Simulation summary

We ran DFT (PBEsol) on In$_{4}$Rh$_{3}$ (R-3m) and found that its bulk modulus B$_{0}$ is 141 GPa.
When HgCd$_{2}$MgSe$_{4}$ (I-42m) is calculated with PET-OMAD-S (machine-learned potential) (remark: without LO-TO splitting), the highest-frequency Γ mode without LO–TO splitting is 277 1/cm.
We ran DFT (PBEsol) on Ag$_{2}$SrSiS$_{4}$ (I222) and found that its volumetric mass density is 4.513 g/cm^3, its ⟨d$_{NN}$⟩ is 2.342 angstrom, its lattice parameter a is 6.666 angstrom, its lattice constant b is 6.705 angstrom, its c-axis lattice parameter is 7.569 angstrom and its mean distance d$_{avg}$ of the 4 nearest atoms from the Si site is 2.135 angstrom. In experiments on Ag2SrSiS4 (tetragonal, I-42m), the density is 4.379 g/cm³ (X-ray density).
We ran PET-OMat-S (machine-learned potential) on MgScSe2 (R-3m) and found that its E$_{f}$ is -1.4 eV per atom.
We ran PBEsol+DMFT on A15 V3Si (Pm-3n) and found that its largest screened d-shell local moment in the paramagnetic phase is 0.271 μB, its largest instantaneous d-shell moment m$_{inst}$ is 1.872 μB and its quasi-particle mass in units of the bare band mass is 1.296.
We ran rVV10 on ReWS$_{3}$Se (P3m1) and found that its min. optical phonon freq. at Γ (imag. as negative) is 21.43 1/cm.
We ran MACE-MPA-0 (machine-learned potential) on ZnCuSr$_{2}$N (P4/mmm) and found that its E$_{f}$ is -0.3 eV per atom.
We ran hybrid DFT (HSE06) on zinc-blende InN (-3% (110) biaxial strain) and found that its theoretical minimum direct band gap is 0.546 eV, its strain energy E$_{s}$ is 24.70 meV per atom and its average in-plane normal stress (+ tensile, − compressive) is -8.310 GPa. As measured, unstrained InN (zincblende, F-43m) has a band gap of 0.61 eV (direct).
We ran hybrid DFT (HSE06) on Al$_{2}$CuNi (P3m1) and found that its E$_{f}$ is -0.1 eV per atom.
When B2 FeSi is calculated with DFT (PBEsol) (remark: doubtful: the average over energy may be far from the value at the Fermi level itself, and can even change the other way), the density of states N(E) averaged over approximately E$_{F}$ ± 0.4 eV is 0.499 states/eV per atom.
When PdV$_{2}$SrO$_{8}$ (P-3) is calculated with PET-MAD-S 1.6 (machine-learned potential), the cell volume per atom is 13 A^3/atom.
When Hg$_{4}$S$_{3}$Te (Amm2) (at the lattice parameters of Cd$_{4}$S$_{3}$Te) is calculated with PET-MAD-S 1.6 (machine-learned potential), the min. optical phonon freq. at Γ (imag. as negative) is 10.39 1/cm.
When Ga$_{2}$Ni$_{2}$RuCuTa$_{2}$ (C222) is calculated with hybrid DFT (HSE06), the density of states N(E) averaged over approximately E$_{F}$ ± 0.2 eV is 0.285 states/eV per atom, the arithmetic mean of the Voigt and Reuss shear moduli is 65.55 GPa, the E$_{VRH}$ is 177.8 GPa, the Hill-averaged Poisson ratio is 0.356, the longitudinal wave speed c$_{L}$ in a polycrystal is 4.979 km s⁻¹ and the transverse elastic wave velocity in the polycrystal is 2.353 km s⁻¹.
We ran r2SCAN+D3(BJ)-ATM on NaGeH$_{3}$ (P2$_{1}$/m) and found that its static dielectric constant is 8.
We ran DFT (PBEsol) on PdBaTe$_{2}$ (I-4m2) and found that its θ$_{D}$ from elastic constants is 187.1 K.
When GaNi$_{3}$CuZr (R3m) is calculated with DFT (LDA), the density of states N(E) averaged over approximately E$_{F}$ ± 0.4 eV is 0.715 states/eV per atom.
We ran BEEF-vdW on Ga$_{3}$Co$_{2}$Ti$_{3}$ (P-62m) and found that its cell volume per atom is 15 A^3/atom.
We ran AM05 on Si$_{4}$GeSn$_{3}$ (P2) and found that its cell volume per atom is 26 A^3/atom.
When InAlN$_{2}$ (P-4m2) is calculated with SOGGA11, the cell volume per atom is 13 A^3/atom.
We ran r2SCAN+D4 on Cu$_{2}$SrO$_{2}$ (I4$_{1}$/amd) ([110] axis strained uniaxially by -1.6%) and found that its strain energy E$_{s}$ is 0.715 meV per atom and its uniaxial tensile stress (negative in compression) is -0.997 GPa.
We ran DFT (LDA) on AuBe5-type ZrNi5 (F-43m) and found that its E$_{f}$ is -0.4 eV per atom. Measurements on ZrNi5 (F-43m) find a formation enthalpy of -210 kJ/mol.
We ran WC on Ga$_{2}$AuLa (R-3m) (under biaxial strain of +3% in the (0001) plane, other dimensions fixed) and found that its density of states N(E) averaged over approximately E$_{F}$ ± 0.2 eV is 0.478 states/eV per atom and its mean Fermi velocity ⟨v$_{F}$⟩ is 5.498 10⁵ m/s.
We ran DFT (PBEsol) on RhLaTe (F-43m) and found that its E$_{f}$ is -1.1 eV per atom.
When Pt$_{2}$HfSc$_{2}$ (P-3m1) is calculated with BLYP, the E$_{f}$ is -1.1 eV per atom.